{"formula": "AlCoGa4Lu", "sg": "P4/mmm", "xc": "DFT (r2SCAN)", "V/N [Å³ per atom]": 16.4}
{"formula": "LaO6OsTi", "sg": "P2/c", "xc": "DFT (r2SCAN)", "V/N [Å³ per atom]": 13.4}
{"formula": "In2LiNaPo4", "sg": "I-4", "xc": "r²SCAN+rVV10", "V/N [Å³ per atom]": 38.3}
{"formula": "MnO5Sr4", "sg": "P3m1", "xc": "r²SCAN+U", "V/N [Å³ per atom]": 16.6}
{"formula": "Mn2Ni3Sb3Ti", "sg": "Imm2", "xc": "DFT (r2SCAN)", "V/N [Å³ per atom]": 17.2}
{"formula": "As3CaFe5", "sg": "P2_1/m", "observed": "volume = 14.78 Å³/atom (293 K, diffraction)", "xc": "DFT (r2SCAN)", "V/N [Å³ per atom]": 15.2}
{"formula": "H2NaO4Sb", "sg": "Fdd2", "xc": "r²SCAN+rVV10", "V/N [Å³ per atom]": 9.4}
{"formula": "Ca3HMnN3", "sg": "P6_3/m", "xc": "DFT (r2SCAN)", "V/N [Å³ per atom]": 13.9}
{"formula": "B2Os2Pa", "sg": "Fddd", "xc": "DFT (PBEsol)", "V/N [Å³ per atom]": 14.3}
{"formula": "As2Be2O7", "sg": "P-3", "xc": "r²SCAN+rVV10", "V/N [Å³ per atom]": 13.6}
{"formula": "HfLi2O6Te", "sg": "R3", "xc": "hybrid DFT (HSE06)", "V/N [Å³ per atom]": 10.6}
{"formula": "BaAg2Se2", "sg": "P-3m1", "xc": "HSEsol", "V/N [Å³ per atom]": 25.7}